First-principles data

CaNi2Ga9 (P6/mmm)
functional: DFT (PBE)
mean atomic volume: 17.9 Å³ per atom

monoclinic SnGeSb₄Te₈ (P2/m), uniaxial strain ε = -0.75% along [100]
functional: rev-vdW-DF2
mean atomic volume: 31.8 Å³ per atom

monoclinic Sn₅SbAs₆ (Cm)
functional: DFT (LDA)
N(E) within ~0.4 eV of EF: 0.378 states/eV per atom

tetragonal Zn₃SiO₅ (P4/nmm)
functional: PBEsol+D3(BJ)
remark: doubtful: it includes the strain energy of another functional's geometry
heat of formation: -1.92 eV per atom

orthorhombic W₂VTa₃N₆ (Pmm2), under biaxial strain of +1.5% in the (001) plane
functional: DFT (r2SCAN)
mean atomic volume: 10.5 Å³ per atom

rhombohedral TaVC₂ (R3̄m), uniaxial strain ε = +0.75% along [0001]
functional: PET-OMat-S (machine-learned potential)
ΔE vs. the undeformed cell: 0.716 meV atom⁻¹
applied uniaxial stress (σ > 0 for tension): 2.968 GPa

Mn3GaN (Pm-3m)
functional: DFT (PBEsol)
N(E) within ~0.2 eV of EF: 0.675 states/eV per atom
spin polarization around the Fermi energy: -30.51 %
highest spin moment of any atom: 0.881 μ_B
experiment: ordered moment = 2.34 μB (cubic, for Mn, 4.2 K)

trigonal Ga₂InP₃ (P3m1), under biaxial strain of +1% in the (0001) plane
functional: DFT (PBEsol)
lowest zone-centre optic mode frequency (negative when imaginary): 55.36 1/cm

monoclinic TiMgO₃ (C2/m), under biaxial strain of +2% in the (001) plane
functional: DFT (r2SCAN)
electron band mass: 4.84 m₀

Pb3ZrNb2O9 (P4mm), -0.8% uniaxial strain along [001]
functional: DFT (PBEsol)
N(E) within ~0.4 eV of EF: 0.288 states/eV per atom
ΔE vs. the undeformed cell: 0.695 meV atom⁻¹
applied uniaxial stress (σ > 0 for tension): -1.978 GPa

monoclinic MoTiN (C2)
functional: optB86b-vdW
remark: doubtful: it includes the strain energy of another functional's geometry
energy per atom referenced to the Imma atomic arrangement: -4.883 meV atom⁻¹

rhombohedral ordered SnSe₀.₅Te₀.₅ (R3̄m)
functional: DFT (r2SCAN)
remark: doubtful: it includes the strain energy of another functional's geometry
heat of formation: -0.33 eV per atom

wurtzite GaN (P63mc)
functional: TPSS
mean atomic volume: 11.6 Å³ per atom
experiment: volume = 11.52 Å³/atom (diffraction)

MAX-phase AlTi₂N, under biaxial strain of -1% in the (0001) plane
functional: PET-MAD-S 1.6 (machine-learned potential)
ΔE vs. the undeformed cell: 2.192 meV atom⁻¹
mean in-plane stress σ∥ (positive = tensile): -2.647 GPa

rhombohedral Fe₄CaO₈ (R3̄m)
functional: DFT (PBE)
N(E) within ~0.4 eV of EF: 0.611 states/eV per atom
spin polarization around the Fermi energy: -99.62 %
highest spin moment of any atom: 1.437 μ_B

wurtzite SiGe (P63mc)
functional: GFN1-xTB (tight binding)
mean atomic volume: 23.2 Å³ per atom